Cs2Sb in Pnma
functional: r2SCAN
cohesive energy per atom: 1.89 eV/atom

CaSnO3 (calcium stannate) in No. 62
functional: r2SCAN0
computed minimum direct band gap: 5.71 eV

L12 ThRh3
functional: PBEsol
unit-cell parameter a: 4.068 Å
measured: a = 4.139 Å (Cu3Au type)

face-centered cubic lead
functional: vdW-DF2
bulk modulus B: 32 GPa
measured: bulk modulus 46 GPa (293 K)

Ce2O3 in P-3m1, on the r2SCAN+U structure
functional: r2SCANh
computed minimum direct band gap: 2.10 eV
measured: optical gap 2.4 eV (at an unstated temperature, on a single crystal)

LaCoGe3 in No. 107
functional: r2SCANh
spin contribution to the Co magnetic moment: 0.00 μB

cubic perovskite cesium tin chloride
functional: BEEF-vdW
cell volume per atom: 36.8 A^3/atom
measured: volume 33.35 Å³/atom (diffraction)

cadmium chromium selenide spinel
functional: r2SCAN
spin contribution to the Cr magnetic moment: 2.95 μB

Tb3Fe5O12 garnet
functional: r2SCANh
remark: 4f levels left out
computed minimum direct band gap: 2.85 eV

B11 TiAu in P4/nmm
functional: r2SCAN-L
unit-cell parameter a: 3.334 Å
unit-cell edge length c: 6.149 Å
measured: a = 3.335, c = 6.028 Å

BiPS4 (bismuth thiophosphate) in No. 73, on the r2SCAN+rVV10 structure
functional: G₀W₀@r2SCAN
computed band-gap energy: 2.50 eV

Cr2N (dichromium nitride) in No. 162
functional: MACE-MPA-0 (a learned potential that was trained on PBE), at its own relaxed structure and not DFT's
cell volume per atom: 9.3 A^3/atom
measured: volume 9.97 Å³/atom (diffraction)

lithiophilite (lithium manganese phosphate)
functional: BLYP
remark: of the electrons alone, at long wavelengths
refractive index (RI): 1.79
birefringence: 0.0510
measured: refractive index 1.663 (at 589 nm, least principal value), size of the birefringence 0.01 (lithiophilite, single crystal, at 589 nm)

NaCl-type lithium iodide
functional: r2SCAN
bulk modulus B: 21 GPa
measured: bulk modulus 18.8 GPa (NaCl type)

rocksalt lanthanum monosulfide in No. 225
functional: AM05
remark: the same as its TO mode, since it is a metal in this method
LO phonon frequency at Γ: 264 cm^-1

LaNiO2 in No. 123
functional: LAK
spin contribution to the Ni magnetic moment: 1.19 μB